DFT results

## As, two-dimensional crystal
PBE+D4 results
ionization potential: 4.09 eV

## ordered Sn0.5Si0.5C in P3m1, #156
DFT-LDA results
theoretical band gap: 1.10 eV

## Na6S5O in P3, #143, +1% [1-100] uniaxial strain
MACE-MPA-0 (machine-learned potential) results
energy relative to the unstrained cell: 0.248 meV/atom
uniaxial stress, positive in tension: 0.352 GPa

## MnPtO3 in R-3
PBE+U results
formation energy: -1.41 eV per atom

## SnHfO2S in P4/mmm, #123
SevenNet-0 (machine-learned potential) results
lowest optical phonon at the zone centre (negative if imaginary): -122.6 cm⁻¹

## Cs2CdSe2O6 in R-3m, #166
DFT-LDA results
volume: 17.5 Å³ per atom
expt.: volume = 18.52 Å³/atom (298 K, diffraction)

## PbCrBO4 in Pnma, #62
PBE+U results
volume: 12.9 Å³ per atom
expt.: volume = 12.00 Å³/atom (diffraction)

## SnSe, sheet, +1% biaxial strain in its plane
HSE06@PBE results
electron affinity: 3.31 eV

## Al3Te4 in Fd-3m
PBE+D3 results
volume: 28.1 Å³ per atom

## ordered Ru3Ge0.5Si0.5 in R-3m, #166
DFT-LDA results
density of states within about 0.2 eV of the Fermi level: 1.134 states/eV per atom

## intermetallic Ti3FeCo8 in P6_3mc, #186
DFT (PBE) results
formation energy: -0.21 eV per atom

## intermetallic Au4PbBi in F-43m, #216, ε_biax = +0.8% in the (001) plane
DFT (PBE) results
density of states within about 0.2 eV of the Fermi level: 0.360 states/eV per atom
mean in-plane stress, positive in tension: 0.345 GPa

## β-Ga2Se3 in Cc
DFT (PBEsol) results
theoretical smallest direct gap: 1.039 eV
expt.: band gap = 1.98 eV (β, 300 K, electrical)

## LaOBiSe2 in P4/nmm
r2SCAN+rVV10 results
volume: 24.9 Å³ per atom

## gallium aluminum oxide GaAlO3 in Imma, #74
SevenNet-0 (machine-learned potential) results
bulk modulus: 207 GPa

## tin bismuth niobium oxide Sn2BiNbO6 in Amm2, #38
DFT (r2SCAN) results
theoretical band gap: 2.78 eV

## In3GaBi4 in Pmm2, -2.4% biaxial strain in the (100) plane
DFT (PBEsol) results
density of states within about 0.2 eV of the Fermi level: 0.319 states/eV per atom
energy relative to the unstrained cell: 4.174 meV/atom
mean in-plane stress, positive in tension: -0.986 GPa

## MoSeTe in P-3m1, #164
GW (G0W0 from LDA) results
remark: doubtful
theoretical smallest direct gap: 1.632 eV

## BiSb3Se4Te2 in Pm, #6, ε_biax = +1.5% in the (001) plane
PBE+D3 results
remark: doubtful: the gap is so narrow that the bands may be inverted
hole mass (harmonic mean over directions): 0.133 m_e

## tungsten sulfide WS2 in Fd-3m, #227, at the lattice parameters of SnS2
DFT (PBEsol) results
elastic constant C11: 19.91 GPa
elastic constant C12: -12.33 GPa
elastic constant C44: 8.15 GPa

## K2NiF4-type Ca2SiO4 in I4/mmm
DFT-LDA results
hole mass (harmonic mean over directions): 1.118 m_e

## ordered ZnSe0.5Te0.5 in P3m1, #156
PBEsol+U results
hole mass (harmonic mean over directions): 0.272 m_e
shear modulus (Hill average): 25.69 GPa
Young's modulus (Hill average): 66.85 GPa
elastic constant C11: 92.11 GPa
elastic constant C12: 41.06 GPa

## Ge13Si in R3m, #160, ε_biax = -1.5% in the (10-10) plane
DFT (PBEsol) results
volume: 22.1 Å³ per atom

## stannite Ag2ZnGeS4
HSE06@PBE results
theoretical smallest direct gap: 1.655 eV
expt.: band gap = 2.5 eV (tetragonal)

## alpha-Sr2VO4 in I4/mmm, +1.5% biaxial strain in the (110) plane, other dimensions held
vdW-DF-cx results
net magnetic moment: 0.12 μB per atom

## cesium tantalum oxide Cs3TaO8 in I-42m, #121
HSE06@PBE results
theoretical band gap: 5.55 eV

## palladium iridium silicide PdIrSi in P-62m, #189
DFT-LDA results
volume: 13.7 Å³ per atom

## intermetallic MoAg in Cmmm, #65
DFT (r2SCAN) results
formation energy: 0.54 eV per atom

## CoNiGeS4 in Cm, #8
DFT (PBE) results
remark: doubtful: it includes the strain energy of another functional's geometry
formation energy: -0.31 eV per atom

## YVCu2Si4 in P4mm
PET-MAD-S 1.6 (machine-learned potential) results
volume: 15.1 Å³ per atom

## monoclinic NaOH
HSE06@PBE results
theoretical band gap: 4.86 eV

## h-BN in P6_3/mmc, #194, ε_biax = -0.5% in the (0001) plane
GW (G0W0 from PBE) results
theoretical band gap: 4.94 eV
expt.: unstrained BN (hexagonal, P63/mmc): band gap = 6.4 eV (approximate)